## In2AlGaSe6 (space group R3m)
rev-vdW-DF2 results
atomic volume: 25.9 Å³ per atom

## Y2SSe2 (space group R3m), on the lattice of Bi2SSe2
SevenNet-l3i5+D3(BJ) (machine-learned potential) results
stiffness matrix element C44: 5.99 GPa
Poisson's ratio ν_H in the Hill approximation: 0.304

## MoAs2 (space group C2/m), +3.6% biaxial strain in the (001) plane
PBEsol results
atomic volume: 17.4 Å³ per atom
measured: unstrained MoAs2 (C2): volume 16.77 Å³/atom (diffraction)

## SrCoCdGa2 (space group P4/mmm)
MACE-MPA-0 (machine-learned potential) results
stiffness matrix element C44: 13.54 GPa
Poisson's ratio ν_H in the Hill approximation: 0.286
longitudinal wave velocity of the polycrystalline aggregate: 4.151 km s⁻¹
shear sound speed (polycrystalline): 2.273 km s⁻¹
θ_D from elastic constants: 270.2 K

## Sr2LaFe3O9 (space group P-3m1), -0.5% biaxial strain in the (0001) plane
PBEsol results
mean density of states in a window of roughly ±0.4 eV centred on E_F: 0.327 states/eV per atom
spin polarisation near the Fermi level: -51.49 %
maximum spin magnetic moment on a single atom: 2.672 μ_B
total energy per atom referenced to zero strain: 0.718 meV atom⁻¹
mean in-plane stress (negative in compression): -1.841 GPa
measured: unstrained Sr2LaFe3O9 (phase not stated): ordered moment 2.8 μB (for Fe, Fe5+ site, charge-ordered state, approximate, neutron diffraction)

## AuNiS2 (space group P2/c)
PET-OMat-S (machine-learned potential) results
formation enthalpy: -0.19 eV/atom

## C18H4F4N4S4 (space group P-1), at 2 GPa
r2SCAN+D3(BJ) results
remark: doubtful
m_e*: 1.56 m_e

## CrNiF6 (space group R-3)
PET-OMat-S (machine-learned potential) results
atomic volume: 12.7 Å³ per atom